Computed values

PET-OMat-S (machine-learned potential) gives PbSnGe2 (space group P-4m2) a bulk modulus of 41 GPa.
PET-OMat-S (machine-learned potential) gives cinnabar-phase CdTe a bulk modulus of 39 GPa. In the lab, CdTe (zincblende, F-43m) shows a bulk modulus of 42 GPa (powder, high-pressure XRD).